compound, space group, system, method, remark, result, measured
Eu2Pt3Si5, Ibam, -, PBE+U, -, lattice constant a 10.10 Å; lattice constant b 11.79 Å; lattice constant c 6.076 Å, "a = 10.007, b = 11.666, c = 6.001 Å (293 K, diffraction, on the paper's own axes)"
Zn8S5Se3, P3m1, -2% uniaxial strain along [1-100], r²SCAN, -, lattice constant a 3.829 Å; lattice constant c 25.52 Å; density 4.651 g/cm³; mean distance to the nearest neighbour 2.352 Å; shortest distance from Se to its first shell of neighbours 2.404 Å; longest distance from Se to its first shell of neighbours 2.455 Å, -
D023 hafnium trialuminide, I4/mmm, -, PBEsol, -, lattice constant a 3.968 Å; lattice constant c 17.05 Å; density 6.420 g/cm³; mean distance to the nearest neighbour 2.806 Å, "a = 3.989, c = 17.156 Å (ZrAl3 type), density = 6.31 g/cm³ (X-ray)"
MoW₃Te₈, Pm, -, PBE+D3(BJ), -, lattice constant a 6.285 Å; lattice constant b 3.489 Å; lattice constant c 13.47 Å; density 9.395 g/cm³; mean distance to the nearest neighbour 2.742 Å; β of the conventional cell 93.55 °, -
Li₂GaAlO₄, C222₁, biaxially strained by +2% in the (001) plane, PBE, -, lattice constant a 7.606 Å; lattice constant b 7.678 Å; lattice constant c 6.268 Å; density 3.168 g/cm³; mean distance to the nearest neighbour 1.841 Å; shortest distance from Li to its first shell of neighbours 1.962 Å, -
WMo3Te8, Pm, -, PBE+D3(BJ), -, lattice constant a 6.312 Å; lattice constant b 3.475 Å; lattice constant c 13.37 Å; density 8.473 g/cm³; mean distance to the nearest neighbour 2.734 Å; β of the conventional cell 94.04 °, -
GaAl₂B₂N₅, Cm, +2% uniaxial deformation along [001], PBEsol, -, lattice constant a 14.90 Å; lattice constant b 2.857 Å; lattice constant c 4.267 Å; density 4.106 g/cm³; mean distance to the nearest neighbour 1.691 Å; shortest distance from N to its first shell of neighbours 1.566 Å, -
Ti₆AlSiC₄, P-6m2, -, PBEsol, -, lattice constant a 3.047 Å; lattice constant c 18.02 Å; density 4.474 g/cm³; mean distance to the nearest neighbour 2.201 Å; shortest distance from Si to its first shell of neighbours 2.684 Å; longest distance from Si to its first shell of neighbours 2.684 Å, "Ti3Si0.5Al0.5C2 (alloy, P63/mmc): density = 4.35 g/cm³ (polycrystal, 298 K)"
Fe₅Co₃B₄, Cm, biaxially strained by -0.8% in the (010) plane, LDA, -, lattice constant a 6.874 Å; lattice constant b 4.127 Å; lattice constant c 6.934 Å; density 8.430 g/cm³; mean distance to the nearest neighbour 2.071 Å; shortest distance from Co to its first shell of neighbours 2.082 Å, -
IrCo2NiSi4, Pm, -, PBEsol, -, lattice constant a 5.365 Å; lattice constant b 3.018 Å; lattice constant c 5.981 Å; density 8.250 g/cm³; mean distance to the nearest neighbour 2.283 Å; β of the conventional cell 90.72 °, -
Pt₂Pd₃Ge₂Sn₃, P3m1, P = 6 GPa, r²SCAN, -, lattice constant a 4.023 Å; lattice constant c 13.61 Å; density 10.54 g/cm³; mean distance to the nearest neighbour 2.581 Å; shortest distance from Pd to its first shell of neighbours 2.481 Å; longest distance from Pd to its first shell of neighbours 2.837 Å, -
In₅N₂As₃, R3m, -0.8% uniaxial deformation along [0001], r²SCAN, -, lattice constant a 3.996 Å; lattice constant c 49.55 Å; density 6.012 g/cm³; mean distance to the nearest neighbour 2.358 Å; shortest distance from In to its first shell of neighbours 2.155 Å; longest distance from In to its first shell of neighbours 2.635 Å, -
RuCuAl₂, Cmme, +1.2% uniaxial deformation along [100], r²SCAN, -, lattice constant a 5.130 Å; lattice constant b 8.113 Å; lattice constant c 5.102 Å; density 6.837 g/cm³; mean distance to the nearest neighbour 2.545 Å; shortest distance from Cu to its first shell of neighbours 2.551 Å, -
Ti₃Pt₃GeSi₂, P-62m, biaxially strained by +1% in the (0001) plane, r²SCAN, -, lattice constant a 6.496 Å; lattice constant c 3.776 Å; density 10.32 g/cm³; mean distance to the nearest neighbour 2.517 Å; shortest distance from Ge to its first shell of neighbours 2.581 Å; longest distance from Ge to its first shell of neighbours 2.699 Å, -
HgSiN2, P-6m2, -, PBE+D3(BJ), -, lattice constant a 3.425 Å; lattice constant c 5.724 Å; density 7.329 g/cm³; mean distance to the nearest neighbour 1.978 Å, -
SrCaFeTaO₆, F-43m, -, PBEsol, -, lattice constant a 7.870 Å; density 6.275 g/cm³; mean distance to the nearest neighbour 2.130 Å, -
MnP-type nickel monosilicide, -, P = 10 GPa, PBEsol, -, lattice constant a 5.023 Å; lattice constant b 3.331 Å; lattice constant c 5.371 Å; density 6.414 g/cm³; mean distance to the nearest neighbour 2.239 Å; shortest distance from Si to its first shell of neighbours 2.239 Å, "NiSi (Pnma): a = 5.15, b = 3.35, c = 5.6 Å (powder, X-ray diffraction, on the paper's own axes); NiSi (Pnma) at ambient pressure: density = 5.93 g/cm³"
W₂Mo₂Ru₃Rh, Pm, -1.2% uniaxial deformation along [100], r²SCAN, -, lattice constant a 6.452 Å; lattice constant b 2.774 Å; lattice constant c 6.555 Å; density 13.71 g/cm³; mean distance to the nearest neighbour 2.705 Å; shortest distance from Mo to its first shell of neighbours 2.694 Å, -
LiNiZrO₄, Pmc2₁, -, PBE+U, -, lattice constant a 3.198 Å; lattice constant b 5.071 Å; lattice constant c 9.305 Å, -
chromium gallium carbide MAX phase, P6₃/mmc, -1.5% uniaxial deformation along [1-100], PBEsol, -, lattice constant a 2.808 Å; lattice constant c 12.45 Å; density 7.195 g/cm³; mean distance to the nearest neighbour 2.105 Å; shortest distance from C to its first shell of neighbours 1.936 Å; longest distance from C to its first shell of neighbours 1.949 Å, "unstrained Cr2GaC (MAX phase, P63/mmc): a = 2.88, c = 12.61 Å; unstrained Cr2GaC (P63/mmc): density = 6.81 g/cm³ (theoretical density from lattice parameters)"
MgHfNb2, Pmm2, at 8 GPa, PBEsol, "doubtful: the k-mesh, or the interpolation on it, may be too coarse", lattice constant a 2.782 Å; lattice constant b 4.882 Å; lattice constant c 5.282 Å; mean distance to the nearest neighbour 2.782 Å, -
cubic perovskite lead hafnium oxide, -, P = 3 GPa, PBEsol, -, lattice constant a 4.103 Å; density 10.43 g/cm³; mean distance to the nearest neighbour 2.221 Å; shortest distance from O to its first shell of neighbours 2.051 Å; longest distance from O to its first shell of neighbours 2.051 Å; change in volume -1.595 %, -
WMoS₂Se₂, P3m1, biaxially strained by -4.5% in the (0001) plane, PBE+D3(BJ), -, lattice constant a 3.069 Å; lattice constant c 12.62 Å; density 8.096 g/cm³; mean distance to the nearest neighbour 2.422 Å; shortest distance from Mo to its first shell of neighbours 2.374 Å; longest distance from Mo to its first shell of neighbours 2.502 Å, -
spinel LiTi₂O₄, -, -, PBE, -, lattice constant a 8.440 Å; density 3.683 g/cm³; mean distance to the nearest neighbour 2.010 Å; shortest distance from O to its first shell of neighbours 2.010 Å; longest distance from O to its first shell of neighbours 2.011 Å, "a = 8.405 Å (spinel, 300 K)"
Ag3Sb, Pmmn, -, PBEsol, -, lattice constant a 4.797 Å; lattice constant b 5.913 Å; lattice constant c 5.251 Å; density 9.929 g/cm³; mean distance to the nearest neighbour 2.917 Å; shortest distance from Sb to its first shell of neighbours 2.957 Å, "a = 4.85, b = 5.99, c = 5.24 Å (diffraction, on the paper's own axes); Ag3Sb (dyscrasite): density = 9.74 g/cm³ (natural mineral)"
MoVS₄, P-6m2, P = 1 GPa, rev-vdW-DF2, -, lattice constant a 3.154 Å; lattice constant c 11.90 Å; density 4.457 g/cm³; mean distance to the nearest neighbour 2.375 Å; shortest distance from Mo to its first shell of neighbours 2.404 Å; longest distance from Mo to its first shell of neighbours 2.404 Å, -
ZrSi₅N₈, I-4, -, PBEsol, -, lattice constant a 6.688 Å; lattice constant c 6.592 Å; density 3.872 g/cm³; mean distance to the nearest neighbour 1.759 Å, -
titanium(IV) bromide, C2/c, -, r²SCAN+D3(BJ), -, lattice constant a 12.28 Å; lattice constant b 7.539 Å; lattice constant c 6.319 Å; density 4.173 g/cm³; mean distance to the nearest neighbour 2.414 Å; β of the conventional cell 90.53 °, TiBr4 (Pa-3): density = 3.42 g/cm³
Na₂VO₃, Pnma, -, PBE+U, -, lattice constant a 5.380 Å; lattice constant b 9.365 Å; lattice constant c 6.123 Å, -
HfZr₃V₂, Fd-3m, -, PBE, -, lattice constant a 12.36 Å, -
SrSnO3, P4/mbm, -, PBE, -, lattice constant a 5.745 Å; lattice constant c 4.180 Å; density 6.122 g/cm³; mean distance to the nearest neighbour 2.190 Å; shortest distance from Sr to its first shell of neighbours 2.626 Å; longest distance from Sr to its first shell of neighbours 2.872 Å, "SrSnO3 (perovskite, Pnma): density = 6.434 g/cm³ (from unit-cell volume)"
HfIr₂NiSi₄, Pm, biaxially strained by -0.8% in the (010) plane, PBE, -, lattice constant a 4.967 Å; lattice constant b 3.790 Å; lattice constant c 6.320 Å; density 10.40 g/cm³; mean distance to the nearest neighbour 2.384 Å; shortest distance from Hf to its first shell of neighbours 2.608 Å, -